DFT results

SevenNet-l3i5 (machine-learned potential) gives CaIrP in I41md a bulk modulus of 112 GPa.

r²SCAN+SOC gives MgScRhPd in F-43m a formation energy of -0.85 eV/atom.

HSE06 gives a neutral Se-on-Te antisite (next to 2 Mo and 1 W) in a sheet of WMo2Se3Te3 (27-atom cell) a height between the outermost atoms of 3.778 Å, a mean outward shift of the defect site's first shell of neighbours of -0.016 Å and a largest shift of a host atom of 0.061 Å.

GW (G0W0 from HSE06) predicts that a neutral oxygen-site vacancy (site 2 of 5) in CdZn7O8 in Pmm2 (32-atom supercell) has a theoretical widest gap near the Fermi level of 2.273 eV and a theoretical gap between filled and empty levels of 2.273 eV.

PBEsol predicts that the (110) surface of HfNbTi3C5 in I4mm (6.6 Å film) has a theoretical band gap of 0.00 eV.

PBEsol gives Zr2RhNi6 in C2/m a volume of 13.0 Å³/atom.

MVS predicts that the (111) facet of L12 Cu3Zn (4.2 Å thin film) (remark: doubtful) has a work function of 4.54 eV.

r2SCAN gives a neutral Fe-on-S antisite in RbFeS2O8 in P-3 (36-atom cell) (remark: not the ground state) a net spin moment of the cell of 17 μB and a largest spin moment on one atom of 4.061 μB.

HSE06 gives the (11-20) surface of Hf2AlN in R-3m (6.3 Å film) a work function of 3.22 eV.

PBEsol gives Li2Cd2Ti in P4/m a magnetic moment of 0.30 μB/atom.

HSE06 predicts that a neutral phosphorus-on-gallium antisite (site 1 of 4) in InGa3P3As in Cm (32-atom supercell) has a theoretical gap between filled and empty levels of 0.820 eV.

HSE06 predicts that the (001) facet of NaCl-type gadolinium monophosphide (11.3 Å thin film) has a theoretical band gap of 0.00 eV.

OFR2 gives a neutral Si vacancy in SrPd4Si in Pmma (24-atom cell, from the pure elements) (remark: doubtful: it includes the strain energy of another functional's geometry) a formation energy of 2.69 eV.

r2SCAN predicts that the (100) facet of GdCu2Ge2 in I4/mmm (8.1 Å thin film) (remark: doubtful: it includes the strain energy of another functional's geometry) has a surface energy of 1.52 J/m2.

PBEsol predicts that indium substituting for tin (4-fold site) in LaAg2Sn2 in P4/nmm (In doping level: 12.5%) has a density of states within about 0.4 eV of the Fermi level of 0.407 states/eV per atom.

PBEsol predicts that In5AlAsP3Sb2 in Pm has a theoretical band gap of 0.00 eV.

PBEsol predicts that neutral interstitial tantalum in Y2TaNbSi2 in P-4m2 (24 atoms per supercell, pure elements as reference) has a formation energy of 4.33 eV.

PBEsol predicts that the (11-20) surface of VMo2CrN4 in P-6m2 (4.1 Å film) has a work function of 4.15 eV.

PET-OMat-S (machine-learned potential) predicts that Cs2NaCrF6 in Fm-3m has a volume of 17.4 Å³/atom. In experiments on Cs2NaCrF6 (R-3m), the volume is 16.88 Å³/atom (diffraction).

HSE06 gives ScGeO in P4/nmm (remark: doubtful: it includes the strain energy of another functional's geometry) a formation energy of -2.19 eV/atom.

MS0 gives nitrogen substituting for carbon (next to 3 Hf and 3 W) in HfWNbC3 in P3m1 (N doping level: 16.7%) a density of states within about 0.4 eV of the Fermi level of 0.319 states/eV per atom.

SG4 gives the (100) facet of Ba6Mg2In in Fmmm (6.1 Å thin film) a work function of 2.39 eV.

LDA gives the (110) facet of Ru4Rh5 in I4/mmm (11.3 Å thin film) a work function of 5.48 eV.

PBEsol gives lead substituting for zirconium in Zr3O in R-3c (1 out of 24) a substitution energy of 1.20 eV.